hafnium titanate (HfTiO$_4$) (Pc, #7) (ε$_{biax}$ = -2.4% in the (001) plane) was studied in DFT (PBEsol), where its atomic volume equals 10.5 A^3/atom.
Within PET-MAD-S 1.6 (machine-learned potential), N$_2$TiZr$_3$ (Pm, #6) (ε$_{biax}$ = -2.4% in the (010) plane) is found to have an atomic volume of 14.6 A^3/atom.
CrNbO$_{10}$S$_2$ (P4, #75) (+2% [100] uniaxial strain) was studied in DFT (PBEsol), where its atomic volume equals 11.5 A^3/atom.
orthorhombic potassium niobate (starting from the Amm2 structure) was studied in revPBE, where its atomic volume equals 13.9 A^3/atom. Experimentally, KNbO3 (Amm2) has a volume of 12.94 Å³/atom (diffraction).
Within EAM (force field), CoPt2Ni3 (Cm) (+2.4% biaxial strain in the (100) plane) is found to have an atomic volume of 12.0 A^3/atom.
Within DFT (PBEsol), As$_2$GaIn$_4$Sb$_3$ (Cm, #8) (ε$_{biax}$ = +0.75% in the (100) plane) is found to have an atomic volume of 31.0 A^3/atom.
Within DFT (PBE), O3-type sodium chromium disulfide (R-3m, #166) is found to have an atomic volume of 18.1 A^3/atom. In experiments on it, the volume is 17.77 Å³/atom (300 K, diffraction).
Within DFT (PBEsol), Co$_4$Ni$_3$Si$_4$Ti (Pm, #6) is found to have an atomic volume of 10.9 A^3/atom.
Within DFT (PBE), F$_4$IRb$_5$ (P4/mmm, #123) (at 1.5 GPa) is found to have an atomic volume of 28.7 A^3/atom.
Within MACE-MPA-0 (machine-learned potential), γ-tin nitride is found to have an atomic volume of 13.3 A^3/atom.
Within SCC-DFTB (tight binding), silver (Ag) (R-3m, #166) (at 8 GPa) is found to have an atomic volume of 18.0 A^3/atom. In the lab, Ag (Fm-3m) at ambient pressure shows a volume of 17.06 Å³/atom (diffraction).
Within MACE-MPA-0 (machine-learned potential), lutetium tantalate (LuTaO$_4$) (C2, #5) is found to have an atomic volume of 12.8 A^3/atom. Experimentally, LuTaO4 (P2/c) has a volume of 11.92 Å³/atom (diffraction).
Within PET-MAD-S 1.6 (machine-learned potential), MoO$_6$W (P4/mmm, #123) is found to have an atomic volume of 13.6 A^3/atom.
Within SevenNet-0 (machine-learned potential), PbSrHf2O6 (P4mm) is found to have an atomic volume of 14.4 A^3/atom.
Within SevenNet-0 (machine-learned potential), GeSi (Imm2, #44) (ε$_{biax}$ = -2% in the (001) plane) is found to have an atomic volume of 21.6 A^3/atom.
Within MACE-MPA-0 (machine-learned potential), clinopyroxene MgGeO3 (C2/c) is found to have an atomic volume of 11.3 A^3/atom. In the lab, MgGeO3 (C2/c) shows a volume of 10.88 Å³/atom (293 K, diffraction).
Within DFT (PBE), Si$_3$Sn$_2$ (R3m, #160) is found to have an atomic volume of 26.3 A^3/atom.
B2 HfPt was studied in RPBE, where its atomic volume equals 18.9 A^3/atom. Experimentally, HfPt (Pm-3m) has a volume of 16.85 Å³/atom (diffraction).
TiAl (P-6m2) was studied in DFT-LDA, where its atomic volume equals 15.7 A^3/atom.
MgGd2Ge2 (P4/mbm) (-0.75% uniaxial strain along [001]) was studied in MACE-MPA-0 (machine-learned potential), where its atomic volume equals 23.2 A^3/atom. Measurements on unstrained MgGd2Ge2 (P4/mbm) find a volume of 22.77 Å³/atom (diffraction).
rock salt tin monosulfide was studied in PET-OMAD-S (machine-learned potential), where its atomic volume equals 23.6 A^3/atom. When it is measured, the volume is 24.39 Å³/atom (diffraction).
Within PBE+U, NaNiMo2O8 (P2/c) is found to have an atomic volume of 11.9 A^3/atom.
AlLa$_2$O$_6$Ru (P4/mmm, #123) was studied in DFT (PBEsol), where its atomic volume equals 11.4 A^3/atom.
In$_2$NP (P-6m2, #187) was studied in rev-vdW-DF2, where its atomic volume equals 24.9 A^3/atom.